First-principles data

* BaTaO3 (space group Pm-3m): DFT (PBEsol) V/N 13.6 Å³ per atom
* rock-salt InN (space group Fm-3m): r2SCAN meta-GGA V/N 12.7 Å³ per atom; vs measured: InN (P63mc): volume 15.39 Å³/atom (diffraction)
* Zr3PtS6Se2 (space group P3m1), -3% biaxial strain in the (0001) plane: HSE06+D3 V/N 22.2 Å³ per atom
* Ti6RhCu (space group Pmmm): PET-OMat-S (machine-learned potential) V/N 15.9 Å³ per atom
* Sn3PtS7Te (space group R3m): r2SCAN meta-GGA V/N 24.4 Å³ per atom
* TaNbAs2 (space group Cm): DFT (PBEsol) V/N 17.3 Å³ per atom
* Sb3Te4 (space group R-3m): rev-vdW-DF2 V/N 32.2 Å³ per atom
* Pt5Rh3 (space group R-3m): r2SCAN meta-GGA V/N 14.8 Å³ per atom
* Nb2MoO8 (space group C2/m): PET-OMAD-S (machine-learned potential) V/N 13.8 Å³ per atom
* FePTe (space group P21/c): r2SCAN meta-GGA V/N 16.6 Å³ per atom
* V3Cr3Sb2 (space group R32), at 5 GPa: PET-MAD-S 1.6 (machine-learned potential) V/N 13.7 Å³ per atom
* MgAg2HfSe4 (space group I-4): r²SCAN+D3(BJ) V/N 26.8 Å³ per atom
* Ge5Se3Te2 (space group C2/m), at a pressure of 1.5 GPa: r2SCAN meta-GGA V/N 23.3 Å³ per atom
* MnGeSe4 (space group P2/m), spins alternating (001) planes: rev-vdW-DF2 V/N 21.6 Å³ per atom
* Au2InBi (space group P4/mmm), -1.5% strain applied along the [100] axis: PET-MAD-S 1.6 (machine-learned potential) V/N 24.4 Å³ per atom
* KHgBr3 (space group Pm-3m): PET-MAD-S 1.6 (machine-learned potential) V/N 34.1 Å³ per atom
* AuCu6In (space group P-6m2): r2SCAN meta-GGA V/N 13.4 Å³ per atom
* Ca4AsS2Cl (space group I4/mmm): r2SCAN meta-GGA V/N 24.5 Å³ per atom
* Ga5N3PAs (space group R3m): DFT (PBEsol) V/N 15.0 Å³ per atom
* La6InGe2 (space group P-62m): r2SCAN meta-GGA V/N 31.0 Å³ per atom
* C7H5AtO2 (space group P21): PET-MAD-S 1.6+D3(BJ) (machine-learned potential) V/N 12.0 Å³ per atom
* Cd2SnS2Te (space group P-3m1): r2SCAN meta-GGA V/N 24.3 Å³ per atom
* BaNiPb2 (space group Cmcm), -1% strain applied along the [100] axis: r2SCAN meta-GGA V/N 28.2 Å³ per atom
* Li2InBS4 (space group I-4): DFT (PBEsol) V/N 18.6 Å³ per atom